Computed values

r2SCAN+rVV10 predicts that a 2D form of BiSbTe3 has a conduction band minimum below the vacuum level of 4.18 eV.

HSE gives YLuO3 in R32 a calculated smallest valence-to-conduction band gap at the same k-point of 6.071 eV.

vdW-DF-cx gives SnGe in Pm (under +2.25% shear between [010] and [001]) a density of states within about 0.4 eV of the Fermi energy of 0.088 states/eV per atom, a strain-induced change in total energy of 1.224 meV per atom and a σ_shear of 0.570 GPa.

revTPSS gives Mg5Zn3S4Se4 in Cm a hole effective mass mh* harmonically averaged over directions of 0.549 m₀.

r2SCAN+rVV10 predicts that SnGeSeTe in Pmc21 has a volume per atom of 27.9 Å^3/atom.

r²SCAN predicts that Au in Fm-3m has a bulk modulus B of 155 GPa. Experiment gives it a bulk modulus of 169 GPa (298 K).

GGA-PBE gives RuNi3Ge4 in Pm (+1.2% strain applied along the [001] axis) a density of states within about 0.2 eV of the Fermi energy of 0.286 states/eV per atom.

LDA gives InB2PAs2 in P3m1 a volume per atom of 16.6 Å^3/atom.

LDA predicts that In2AlAsSb2 in P3m1 (+2% equibiaxial strain in (0001)) (remark: without LO-TO splitting) has a highest phonon wavenumber at q = 0 (without LO–TO splitting) of 314 1/cm.

MACE-MPA-0 (machine-learned potential) gives GeSn6C in Pm (remark: without LO-TO splitting) a highest phonon wavenumber at q = 0 (without LO–TO splitting) of 463 1/cm.

GGA-PBE predicts that brownmillerite-type Sr2In2O5 has an electron effective mass of 0.28 m₀.

r²SCAN gives stishovite (SiO2) in P42/mnm a calculated bandgap energy of 6.31 eV. Experiment gives it an optical gap of 8.75 eV (single crystal, 290 K, optical absorption threshold).

HSE03 predicts that La2YAlO6 in Pm has a calculated smallest valence-to-conduction band gap at the same k-point of 4.586 eV.

PET-OMat-S (machine-learned potential) predicts that CsNaCd8Bi6 in Pmmm (+1.5% biaxial strain in the (001) plane, other dimensions held) has a strain-induced change in total energy of 1.836 meV per atom and an average in-plane stress (tensile positive) of 0.565 GPa.

PW91 predicts that Pb2ZrTiO6 in P4/mmm (remark: doubtful: it includes the strain energy of another functional's geometry) has an E_f of -2.38 eV per atom.

HSE gives Mg2SSe in P-4m2 a calculated smallest valence-to-conduction band gap at the same k-point of 3.856 eV.

GGA-PBE gives Ni2CuSn in R3m (remark: doubtful: it includes the strain energy of another functional's geometry) an E_f of -0.03 eV per atom.

r²SCAN predicts that AlBN2 in P3m1 (remark: doubtful: it includes the strain energy of another functional's geometry) has an E_f of -0.55 eV per atom.

SCAN gives Zr2TiPtSi4 in Pm (-1% equibiaxial strain in (100)) a density of states within about 0.2 eV of the Fermi energy of 0.385 states/eV per atom.

PBE+U gives Ca3CrNiO6 in C2/c a lattice parameter a of 8.948 angstrom, a unit-cell edge length b of 9.183 angstrom, a cell length c of 6.264 angstrom and a β (conventional cell) of 93.80 °.

GGA-PBE predicts that S in P3221 (remark: doubtful) has a lattice parameter a of 5.170 angstrom.

GGA-PBEsol predicts that NbMoCN in P3m1 (+3% strain applied along the [1-100] axis) has a lattice parameter a of 2.963 angstrom, a cell length c of 5.719 angstrom, a density of 8.377 g/cm^3, an average nearest-neighbor distance of 2.195 angstrom, a shortest Nb–X distance (X in the first shell) of 2.216 angstrom and a d_max from Nb to its first coordination shell of 2.259 angstrom.

MEAM (force field) predicts that MnFe3 in P4/mmm has a volume per atom of 11.8 Å^3/atom.

LDA predicts that PbFCl in F-43m has a wavenumber of the lowest-lying optical phonon at the Brillouin zone centre (negative if imaginary) of 51.81 1/cm, a mean clamped-ion dielectric constant of 4.224, a static refractive index n(0) averaged over directions of 2.055 and an optical anisotropy Δn (ne − no) of 0.000. Experimentally, PbFCl (matlockite, P4/nmm) has a refractive index of 2.1 (at 589 nm).